Calculations on ordered Ga0.5Al0.5P0.25As0.75 (space group Cm) (uniaxial strain ε = -1% along [100]) with MACE-MPA-0 (machine-learned potential) yield a mean atomic volume of 22.7 A^3/atom.
With DFT-PBE, we obtain for Sn3PbSi (space group R3m) a mean atomic volume of 34.4 A^3/atom.
Calculations on LaTeCl (space group P4/nmm) (-1.2% uniaxial strain along [110]) with PET-OMat-S (machine-learned potential) yield a mean atomic volume of 28.6 A^3/atom.
With DFT (LDA), we obtain for In4TeSeS2 (space group P3m1) a mean atomic volume of 27.4 A^3/atom.
Calculations on WRuIrCo (space group Pmmm) (-1.5% uniaxial strain along [100]) with optB88-vdW yield a mean atomic volume of 13.6 A^3/atom.
Measurements on unstrained GaN (P63mc) find a volume of 11.52 Å³/atom (diffraction). With PET-OMat-S (machine-learned potential), we obtain for wurtzite GaN (space group P63mc) (+0.5% uniaxial strain along [11-20]) a mean atomic volume of 11.8 A^3/atom.
With DFT-PBEsol, we obtain for W3MoO12 (space group I4mm) (-0.8% uniaxial strain along [110]) a mean atomic volume of 13.9 A^3/atom.
In experiments on BiSbO4 (C2/c), the volume is 12.86 Å³/atom (293 K, diffraction). Calculations on BiSbO4 (space group P-4m2) with DFT-PBE yield a mean atomic volume of 13.3 A^3/atom.
Calculations on B3AlP4 (space group Cm) with MACE-MPA-0 (machine-learned potential) yield a mean atomic volume of 13.4 A^3/atom.
With MACE-MPA-0 (machine-learned potential), we obtain for TiWO5 (space group Pmn21) a mean atomic volume of 13.7 A^3/atom.
As measured, BaLaCuBO5 (P4bm) has a volume of 12.96 Å³/atom (diffraction). Calculations on BaLaCuBO5 (space group P4bm) with DFT-r2SCAN yield a mean atomic volume of 13.0 A^3/atom.
Calculations on LaAgGe2O6 (space group P4/mmm) (under 8 GPa pressure) with CHGNet 0.3.0 (machine-learned potential) yield a mean atomic volume of 11.0 A^3/atom.
Calculations on HfWN2 (space group P-6m2) (-2.4% (0001) biaxial strain) with SevenNet-0 (machine-learned potential) yield a mean atomic volume of 10.0 A^3/atom.
Calculations on Na4AuBiS4 (space group C2/m) (uniaxial strain ε = -3.6% along [010]) with DFT-PBEsol yield a mean atomic volume of 23.7 A^3/atom.
With DFT-PBE, we obtain for CaPd2As2 (space group I4/mmm) a mean atomic volume of 19.7 A^3/atom.
Calculations on Mg2SnGeO6 (space group R3) with DFT-r2SCAN yield a mean atomic volume of 10.3 A^3/atom.